DFT results

With DFT-PBEsol, we obtain for tetragonal Ba2LiAg3Al4 (P-4m2, No. 115) a reflectance at 589 nm of 61.15 %, a n at 589 nm of 1.688, an absorption index k at 589 nm of 3.186, a n at 193 nm of 0.782 and an absorption index k at 193 nm of 1.581.

Calculations on K2WF6 (P-62m) with DFT (LDA) yield a calculated band-gap energy of 0.0 eV.

Calculations on orthorhombic Zr3AlN (Cmcm, No. 63) (+3% [001] uniaxial strain, lateral dimensions fixed) with r2SCAN+D3(BJ) yield a density of states N(E) averaged over approximately EF ± 0.2 eV of 0.508 states/eV per atom, a strain energy Es of 12.24 meV atom⁻¹ and a σ_uniaxial (tensile > 0) of 7.348 GPa.

As measured, C28H20N2O2S2 (P21/c) at ambient pressure has a volume of 10.08 Å³/atom (123 K, diffraction). With rVV10, we obtain for monoclinic C28H20N2O2S2 (P21/c, No. 14) (external pressure of 1.5 GPa) a cell volume per atom of 9 Å3/atom.

Calculations on rhombohedral Pb7SSe4Te2 (R-3m, No. 166) (+0.8% axial strain in the [11-20] direction) with DFT (r2SCAN) yield a lattice parameter c of 75.48 angstrom, a D_calc of 7.960 g/cm³, an average nearest-neighbor distance of 3.096 angstrom, a min. Pb–1NN distance of 3.020 angstrom, a largest Pb–ligand distance in the first coordination shell of 3.237 angstrom and an average strain perpendicular to the loading direction of -0.252 %.

Calculations on C4H12CuN2O4 (P21/c) (at 1 GPa) with HSE06+D3 yield a calculated band-gap energy of 3.9 eV.

Calculations on orthorhombic BeCu2ZrS4 (Fmm2, No. 42) with DFT (r2SCAN) yield a cell volume per atom of 18 Å3/atom.

With PET-OMAD-S (machine-learned potential), we obtain for KLiTlP (R3m) a C44 of 9.73 GPa, a Poisson's ratio (Hill) of 0.280, an isotropic aggregate VP of 2.927 km s⁻¹, an aggregate shear-wave velocity VS of 1.617 km s⁻¹ and an elastic Debye temperature θD of 181.4 K.

Calculations on LiHfPtGa (F-43m) with DFT-PBEsol yield a softest optical mode frequency at q = 0 (negative if unstable) of 156.6 cm⁻¹, a mean electronic dielectric constant ε∞ of 16.57, an E_onset (α = 10 μm⁻¹) of 2.077 eV, a reflectance at 589 nm of 54.40 %, a n at 589 nm of 6.559 and a long-wavelength index of refraction (isotropic average) of 4.070.

With DFT-PBEsol, we obtain for trigonal Na3CrI6 (P-31c, No. 163) an enthalpy of formation of -1.1 eV per atom.

Calculations on tetragonal Y3Si2C2 (I4/mmm, No. 139) (same cell size and shape as U3Si2C2) with DFT-PBEsol (remark: without LO-TO splitting) yield a highest phonon wavenumber at q = 0 (without LO–TO splitting) of 894 cm⁻¹.

Calculations on orthorhombic NiIn2O4 (Imma, No. 74) (same cell size and shape as NiGa2O4) with PBEsol+DMFT yield a highest long-lived on-site d-electron moment in the paramagnetic (PM) phase of 1.798 Bohr magnetons and a largest instantaneous d-shell moment m_inst of 1.854 Bohr magnetons.

Calculations on tetragonal Cd3InTa2Pd18 (I4mm, No. 107) with DFT (r2SCAN) yield a D_calc of 12.03 g/cm³, an average nearest-neighbor distance of 2.761 angstrom, a unit-cell parameter a of 5.587 angstrom, a lattice parameter c of 24.14 angstrom and an average distance from the In site to its 12 nearest neighbors of 2.839 angstrom.

Calculations on tetragonal NaCuHgSiS4 (I-4, No. 82) with DFT (LDA) yield a C13 of 63.55 GPa, a C33 of 84.95 GPa, a C44 of 17.36 GPa, a Poisson's ratio (Hill) of 0.397, an isotropic aggregate VP of 4.545 km s⁻¹ and an aggregate shear-wave velocity VS of 1.881 km s⁻¹.

Calculations on monoclinic Mg2Ta2O7 (C2/m, No. 12) (-0.5% axial strain in the [100] direction) with DFT (r2SCAN) yield a reciprocal of the direction-averaged inverse hole effective mass of 1.575 m_0, a median optical excitation energy of 9.228 eV, a strain energy Es of 0.166 meV atom⁻¹ and a σ_uniaxial (tensile > 0) of -0.782 GPa.

Calculations on tetragonal NbCo3Al2 (P4/mmm, No. 123) with DFT-PBEsol yield a cell volume per atom of 12 Å3/atom.